Simulation summary

According to HSE, Hf6NiGa2 in P-62m has a volume per atom of 19.4 Å3/atom.
At the DD-PBE0 level, Cd2Zn4S3Se3 in P3m1 shows a theoretical minimum direct energy gap of 1.798 eV.
At the r²SCAN level, MgSiO3 post-perovskite in Cmcm (+2% uniaxial strain along [010]) (remark: without LO-TO splitting) shows a highest Γ-point phonon frequency of 827 cm⁻¹. In experiments on unstrained MgSiO3 (R-3), the highest zone-centre phonon is 802 cm⁻¹ (powder, 293 K, Raman spectroscopy).
At the HSE level, palladium sulfide (Pd4S) in P-421c ([110] axis strained uniaxially by +2%) shows a near-Fermi-level density of states (DOS, window half-width ≈ 0.2 eV) of 0.370 states/eV per atom, a strain energy of 2.145 meV atom⁻¹ and a uniaxial normal stress (compression negative) of 2.289 GPa.
At the rMS-RPBEl level, intermetallic RuPt3Ni2 in P3m1 (at the lattice parameters of RuCo3Ni2) shows a net magnetization of 0.29 Bohr magnetons per atom.
At the HSE level, AgAlS2 in P3m1 shows a theoretical band gap of 2.84 eV. In the lab, AgAlS2 (I-42d) shows a band gap of 3.13 eV (single crystal, room-temperature gap).
According to r2SCAN+D3(BJ), gold rhodium fluoride (AuRhF4) in Cmmm (at the lattice parameters of AgRhF4) has a softest optical mode frequency at q = 0 (negative if unstable) of -111.2 cm⁻¹.
According to HSEsol, intermetallic Ag10PtAu in Fmmm (+1.5% biaxial strain parallel to (100)) has a near-Fermi-level density of states (DOS, window half-width ≈ 0.4 eV) of 0.233 states/eV per atom, a strain energy of 4.530 meV atom⁻¹ and an average in-plane stress (σ_xx + σ_yy)/2 (tensile > 0) of 2.900 GPa.
According to PET-OMat-S (machine-learned potential), cesium potassium rubidium fluoride (CsK2Rb2F5) in C2/m ([001] axis strained uniaxially by -3%) has a volume per atom of 22.8 Å3/atom.
At the r2SCAN+rVV10 level, RuSeF in P3m1 (on the lattice of RuSF) shows a softest optical mode frequency at q = 0 (negative if unstable) of 233.6 cm⁻¹.
According to GGA-PBEsol, Sr3Sc2O5S in P4/mmm has a softest optical mode frequency at q = 0 (negative if unstable) of 17.01 cm⁻¹, a mean high-frequency relative permittivity of 4.654, a directionally averaged long-wavelength refractive index of 2.157 and an extraordinary minus ordinary refractive index of -0.012.
According to r2SCAN+D3(BJ)-ATM, intermetallic TiZr2 in P6/mmm has a formation enthalpy of 0.05 eV/atom.